Simulation summary

Within DFT (PBEsol), Sn substituting for Ga in TaZn2Ga4 (I4/mmm) (1 in 16) is found to have a density of states within about 0.4 eV of the Fermi energy of 0.380 states/eV per atom.

Cr₂Ni₁₃ (P1̄, #2) was studied in r2SCAN+rVV10, where its density of states within about 0.4 eV of the Fermi energy equals 1.499 states/eV per atom.

Within r2SCAN+rVV10, Fe substituting for Al (next to 6 Al and 6 Co) in Co2Al5 (P63/mmc) (1 in 20) is found to have a density of states within about 0.4 eV of the Fermi energy of 0.314 states/eV per atom, an electron spin polarization in an energy window around E_F of -9.27 %, a net spin magnetic moment per cell of 4.277 μ_B and a largest on-site spin moment of 2.816 μ_B.

Within r2SCAN meta-GGA, a Li substitutional on Si (LiSi) (next to 1 C) in Ge₅Si₂C₉ (Pm, #6) (dopant: Li, 25%) is found to have a density of states within about 0.4 eV of the Fermi energy of 0.142 states/eV per atom.

Within DFT (PBEsol), a Se substitutional on Bi (SeBi) in a sheet of CuZnBi (1 of 8 replaced) (remark: doubtful) is found to have a density of states within about 0.4 eV of the Fermi energy of 0.257 states/eV per atom.

Within PBEsol+DMFT, FeCo7 (Fm-3m) is found to have a largest paramagnetic-state d-shell local moment at long times of 1.685 μ_B and a maximum instantaneous local moment of a d shell of 2.310 μ_B.

Within r2SCAN+SOC, a neutral Zn vacancy defect (VZn) in Ir₇Zn (Fm3̄m, #225) (supercell of 32 atoms, under zinc-rich conditions) is found to have a formation energy E_f of 1.88 eV.

LaY5P2As4 (C2/m) was studied in r2SCAN meta-GGA, where its density equals 5.248 g/cm3, its mean NN distance equals 2.891 angstrom, its a-axis length equals 7.154 angstrom, its lattice constant b equals 12.39 angstrom, its lattice parameter c equals 7.154 angstrom and its conventional unit-cell parameter β equals 109.5 °.

Within TM, a Re substitutional on Cu (ReCu) in stannite Cu₂ZnSiTe₄ (I4̄2m, #121) (1 of 10 replaced) (remark: doubtful: the moment doesn't fit the electron count, so bands are partly filled on this k-mesh) is found to have a net spin magnetic moment per cell of 1.502 μ_B and a largest on-site spin moment of 0.746 μ_B.

Within vdW-DF2, Hf7ZrC4S2O2 (Pm) (remark: doubtful: it includes the strain energy of another functional's geometry) is found to have an E_form of -1.59 eV/atom.

AuBO2 (C2/c) was studied in N12, where its calculated band-gap energy equals 1.87 eV.

A (110) slab of ScInZnSe₃ (Cmcm, #63) (3.7 Å thick film) was studied in HISS, where its calculated band-gap energy equals 2.44 eV.

Within r2SCAN meta-GGA, a neutral Mo vacancy defect (VMo) (site 1 of 5) in WMo₈Pt₃ (P2/m, #10) (24 atoms/cell) is found to have a density of states within about 0.4 eV of the Fermi energy of 0.846 states/eV per atom.

A (100) slab of Ta₂Nb (I4/mmm, #139) (9.8 Å thick film) was studied in HSE06 hybrid DFT, where its density of states within about 0.2 eV of the Fermi energy equals 0.652 states/eV per atom.

Within PET-MAD-S 1.6 (machine-learned potential), Ba2SrS3 (P-3m1) is found to have a min. optical phonon freq. at Γ (imag. as negative) of 67.99 cm⁻¹.

The (100) surface of Sr3Cr2O8 (C2) (4.3 Å film) was studied in DFT-LDA, where its calculated band-gap energy equals 0.00 eV.

Within MGGAC, a (001) slab of NbNi₄ (Imma, #74) (12.2 Å thick film) is found to have a density of states within about 0.2 eV of the Fermi energy of 0.748 states/eV per atom.

Within HSE06 hybrid DFT, SrCa₅V₄O₁₄ (Amm2, #38) (remark: doubtful: it includes the strain energy of another functional's geometry) is found to have an E_form of -2.78 eV/atom.

Within HSE06 hybrid DFT, Pb substituting for Al (site 2 of 2) in Ga3Al2P2As3 (Cm) (1 in 6) is found to have a calculated maximum gap around the Fermi energy of 1.366 eV and a calculated highest occupied to lowest unoccupied eigenvalue gap of 0.000 eV.

Within r2SCAN meta-GGA, a (110) slab of Sc₂Au₃Ag (P4mm, #99) (7.4 Å thick film) is found to have a mean NN distance of 2.824 angstrom, a distance between the top and bottom atomic planes of the slab of 5.089 angstrom and a minimum nearest-neighbour distance of 2.796 angstrom.

Within r2SCAN meta-GGA, Rb₂CdSnTe₄ (I4̄2m, #121) is found to have an a-axis length of 8.948 angstrom and a lattice parameter c of 7.470 angstrom.

Within HSE06 hybrid DFT, Cl substituting for Se in Fr2PdSe2 (Immm) (1 in 14) is found to have an a-axis length of 3.924 angstrom, a lattice constant b of 8.003 angstrom, a lattice parameter c of 10.93 angstrom, an average distance from the impurity site to the 2 nearest atoms of 2.832 angstrom and a relative change in volume per atom of 0.580 %.

Within DFT (PBEsol), a Ru substitutional on Ir (RuIr) in TiIrPdCu (F4̄3m, #216) (1 of 8 replaced) is found to have a density of states within about 0.4 eV of the Fermi energy of 0.358 states/eV per atom.

A (010) slab of CdHg₄SeTe₄ (Imm2, #44) (6.8 Å thick film) was studied in DFT (PBEsol), where its ionization potential equals 4.91 eV.

In the lab, Al0.2In0.8P (P63mc) shows a band gap of 1.8 eV (nanostructure, 300 K, broad cathodoluminescence peak assigned to the shell). Within HSE06 hybrid DFT, In₄AlP₅ (I4̄m2, #119) is found to have a calculated band-gap energy of 1.84 eV.

Within DFT-LDA, the neutral Li interstitial (Liᵢ) in Ga₄N₃P (Pmn2₁, #31) (32 atoms/cell) is found to have a calculated maximum gap around the Fermi energy of 1.340 eV and a calculated highest occupied to lowest unoccupied eigenvalue gap of 0.000 eV.

Within HSE06 hybrid DFT, a neutral O vacancy defect (VO) (site 2 of 4) in sodium lanthanum titanate (Pmn2₁, #31) (40 atoms/cell) (remark: doubtful) is found to have a net spin magnetic moment per cell of 2 μ_B.

A (101̄0) slab of NaSrBi (~7 Å thick, indexed on the ordered crystal's axes, outermost Sr replaced by Ca) was studied in HISS+SOC, where its ionization potential equals 3.52 eV.

A (100) slab of Pu₂Ni₂Sn (P4/mbm, #127) (10.6 Å thick film) was studied in HSE06 hybrid DFT (remark: not the ground state), where its net magnetization equals 2.08 μ_B/atom.

A (100) slab of In₂Ga₃P₅ (I4̄m2, #119) (7.9 Å thick film) was studied in r2SCAN meta-GGA, where its γ_surf equals 0.79 J/m².

Mo substituting for Pt in L12 FePt3 (Pm-3m) (1 in 24) was studied in DFT (PBEsol) (remark: not the ground state; doubtful), where its substitutional energy equals -0.28 eV.

The neutral C interstitial (Cᵢ) in SrAgSi (P6₃/mmc, #194) (24 atoms/cell) was studied in r2SCAN meta-GGA, where its maximum atomic displacement in the host lattice equals 0.450 angstrom.